DFT results

| Crystal | Symmetry | System | Theory | V/N [Å³ per atom] | experiment |
|---|---|---|---|---|---|
| orthorhombic VW3S8 | Pmm2, No. 25 | +0.8% strain applied along the [100] axis | PBE+D3(BJ) | 17 | - |
| ScTaIn2As2 | F222 | - | SevenNet-l3i5 (machine-learned potential) | 20 | - |
| monoclinic Al3CuAg | Cm, No. 8 | +2.4% strain applied along the [100] axis | PET-OMAD-S (machine-learned potential) | 15 | - |
| tetragonal IrSrBaO4 | I4mm, No. 107 | - | PET-OMAD-S (machine-learned potential) | 14 | - |
| monoclinic VHfS4 | C2/m, No. 12 | AFM, alternating (110) planes | PBE+D3(BJ) | 19 | - |
| cristobalite-type BAsO4 | - | - | PET-OMat-S (machine-learned potential) | 12 | volume = 11.26 Å³/atom (diffraction) |
| monoclinic Ti3NbO8 | C2/m, No. 12 | (001) in-plane biaxial strain of +1.2% | PET-MAD-S 1.6 (machine-learned potential) | 11 | - |
| orthorhombic Ru3IrO8 | Cmmm, No. 65 | - | GGA-PBE | 11 | - |
| tetragonal Zn2SSe | P4/mmm, No. 123 | - | PW91 | 18 | - |
| cubic In3La | Pm-3m, No. 221 | - | GGA-PBEsol | 26 | - |
| hexagonal CoTi5Sb3 | P6_3/mcm, No. 193 | - | GGA-PBE | 18 | - |
| wolframite-type TaScO4 | P2/c, No. 13 | - | BLYP | 12 | - |
| orthorhombic CoRhFe2 | Cmcm, No. 63 | (001) in-plane biaxial strain of -1.5% | PET-OMat-S (machine-learned potential) | 12 | - |
| tetragonal TiHfSr2O6 | P4/mmm, No. 123 | - | GGA-PBEsol | 13 | - |
| orthorhombic NaH2AlCO5 | Imma, No. 74 | - | LDA | 9 | volume = 9.84 Å³/atom (diffraction) |
| orthorhombic Al4GaInP6 | C222, No. 21 | -0.75% strain applied along the [010] axis | SevenNet-l3i5 (machine-learned potential) | 22 | - |
| HgCdSTe | R3m | - | Stillinger-Weber (force field) | 29 | - |
| triclinic ZnCdMg2Te4 | P1, No. 1 | - | PET-OMAD-S (machine-learned potential) | 32 | - |
| rhombohedral BiBa2SbO6 | R-3, No. 148 | - | MACE-MPA-0 (machine-learned potential) | 16 | volume = 15.66 Å³/atom (diffraction) |
| InGaAs2 | Cm | +2.4% uniaxial strain along [010] | PET-OMat-S+D3(BJ) (machine-learned potential) | 26 | - |
| rutile WO2 | P42/mnm | - | GGA-PBE | 11 | WO2 (P21/c): volume = 11.09 Å³/atom (diffraction) |
| cubic Al3Y | Fm-3m, No. 225 | - | rev-vdW-DF2 | 20 | - |
| rhombohedral Al3B2P2As3 | R3m, No. 160 | - | GGA-PBE | 19 | - |
| zinc-blende AlN | - | (111) in-plane biaxial strain of +2% | PET-OMAD-S (machine-learned potential) | 11 | unstrained AlN (P63mc): volume = 10.43 Å³/atom (diffraction) |